First-principles data

When chalcopyrite CuBS2 (+2.25% biaxial strain in the (100) plane, other dimensions held) is calculated with HSE06, the calculated band gap is 2.94 eV. As measured, unstrained CuBS2 (I-42d) has a band gap of 3.61 eV (powder, UV-Vis diffuse reflectance).

When Ge6SiC (R3m) is calculated with HSE06, the calculated band gap is 0.00 eV.

We ran HSEsol on TaInS2 (P-6m2) (+1.2% uniaxial strain along [0001]) and found that its calculated band gap is 0.00 eV.

We ran HSE06 on Sr2N2Cl (C2/c) (remark: doubtful: a missing or small moment may come from starting with too little spin, or none) and found that its calculated band gap is 0.00 eV.

When RuAl (Pm) is calculated with r²SCAN, the calculated band gap is 0.00 eV. As measured, RuAl (Pm-3m) has a band gap of 0 eV (metallic, no gap).

We ran LDA on MgCdZn2S4 (R3m) (-3.6% uniaxial strain along [11-20], other dimensions held) and found that its calculated band gap is 1.76 eV.

We ran SCAN+rVV10 on NiAuSn (I4/mmm) (-1.5% uniaxial strain along [100]) and found that its calculated band gap is 0.00 eV.

We ran ωB97X on AgAuAl2O4 (P-6m2) (+3% uniaxial strain along [0001]) and found that its calculated band gap is 6.16 eV.

When NbFePt2 (P4/mmm) (on the lattice of NbZnPt2) is calculated with LDA, the calculated band gap is 0.00 eV.

When MgCd4Te5 (I-4m2) (-3% biaxial strain in the (001) plane, other dimensions held) is calculated with HSE06, the calculated band gap is 1.98 eV.

When InGa2P3 (Imm2) is calculated with HSE06, the calculated band gap is 2.09 eV.

We ran HISS on 2H-GaP and found that its calculated band gap is 2.49 eV. In the lab, GaP (P63mc) shows a band gap of 2.19 eV (nanostructure, film, 10 K, photoluminescence excitation).

We ran MGGAC on InAlPSb (Pmm2) and found that its calculated band gap is 1.20 eV.

We ran optB88-vdW on Sc2PbSnO6 (R3) (+3% biaxial strain in the (0001) plane, other dimensions held) and found that its calculated band gap is 2.16 eV.

When Bi2Si2O7 (C2/m) (at 12 GPa) is calculated with evGW0@PBEsol, the calculated band gap is 4.54 eV.

When LuTaN2O (Ima2) is calculated with LDA, the calculated band gap is 1.01 eV.

We ran HSE06 on antifluorite Mg2Si (+1.5% shear strain between [001] and [110]) and found that its calculated band gap is 0.52 eV. As measured, unstrained Mg2Si (antifluorite, Fm-3m) has a band gap of 0.77 eV (0 K, indirect).

When BeMg4S3Te2 (R3m) is calculated with HSE06, the calculated band gap is 2.00 eV.

We ran r²SCAN on anti-CdI2-type Ta2C (+1.6% biaxial strain in the (11-20) plane) and found that its calculated band gap is 0.00 eV. Experimentally, unstrained Ta2C (P-3m1) has a band gap of 0 eV (a metal, no gap).

We ran HSEsol on MgZrIrGa (F-43m) and found that its calculated band gap is 1.42 eV.

We ran HISS on HfCu4Al3 (P4/mmm) and found that its calculated band gap is 0.00 eV.

We ran HSE06 on TiTaMoRh (F-43m) and found that its calculated band gap is 0.00 eV.

We ran LC-ωPBE on Ag2CdGeS3Se (Cm) and found that its calculated band gap is 6.41 eV.

When HfZr2CN2 (Imm2) is calculated with HSE06, the calculated band gap is 0.00 eV.

When MgLu3O (Pm-3m) (+3% biaxial strain in the (111) plane, other dimensions held) is calculated with HSE06, the calculated band gap is 0.00 eV.

We ran rVV10 on As2SnSe5 (P1) and found that its calculated band gap is 0.79 eV.

When MgCdSe2 (Pc) is calculated with r²SCAN+D4, the calculated band gap is 1.81 eV.

We ran r²SCAN+D3(BJ)-ATM on MgCd3S2Se2 (R3m) (at 3 GPa) and found that its calculated band gap is 1.45 eV.

When Hf3ZrIn2 (P-3m1) is calculated with HSE06, the calculated band gap is 0.00 eV.

When InAlS2 (Pnma) is calculated with HSE06, the calculated band gap is 1.18 eV.

When Ga4SiGeSe2 (I-4) is calculated with HSE06, the calculated band gap is 1.46 eV.

When RbAu2PTe4 (I222) is calculated with HSE06, the calculated band gap is 1.31 eV.